Hg4Te3Se [P-43m] by DFT (PBE) -> calculated energy gap 0.0 eV
MgNi4S6 [R-3], -1.5% uniaxial strain along [0001] by SCAN -> calculated energy gap 0.0 eV
Al3SbAs2 [P3m1], +4.5% [11-20]/[1-100] shear strain by GW (G0W0 from LDA) -> calculated energy gap 0.7 eV
In3GaSe3S, sheet, +1.5% biaxial strain in its plane by HSE06 hybrid DFT -> calculated energy gap 2.0 eV
SnSiGe2 [P3m1], uniaxial strain ∥ [11-20]: -1.2% by DFT (PBE) -> calculated energy gap 0.0 eV
Mo3WSe8 [Pmm2], uniaxial strain ∥ [100]: +0.75% by HSE06@PBE -> calculated energy gap 1.3 eV
Al3B5N8 [Pmm2] by PBE0@PBE -> calculated energy gap 4.8 eV
In8TeSeS6 [Cm] by HSE06@PBE -> calculated energy gap 1.8 eV
RuPbO3 [Pm-3m], pressurized to 5 GPa by RPBE -> calculated energy gap 0.0 eV
Ge2SSe [Pmn21] by PW91 -> calculated energy gap 0.8 eV [expt.: Ge2SSe (alloy, Pnma): band gap = 1.38 eV (polarised absorption and photoreflectance)]
Be4I5Br3 [P1], pressurized to 0.5 GPa by DFT-LDA -> calculated energy gap 4.4 eV
Bi8AuPd [C222], uniaxial strain ∥ [010]: -2.25% by DFT (PBE) -> calculated energy gap 0.0 eV
Al8P2As3Sb3 [P3m1] by DFT-LDA (remark: doubtful: the gap is so narrow that the bands may be crossed or inverted) -> calculated energy gap 0.1 eV
Cs2Zn3N2O [P6/mmm] by DFT-LDA -> calculated energy gap 0.0 eV
Al10P8SbAs [Pm], on the lattice of Ga10P8SbAs by DFT (PBE) -> calculated energy gap 0.4 eV
InKSe2 [P-4m2] by WC -> calculated energy gap 0.8 eV [expt.: InKSe2 (C2/c): band gap = 2.71 eV (film, UV/visible spectroscopy)]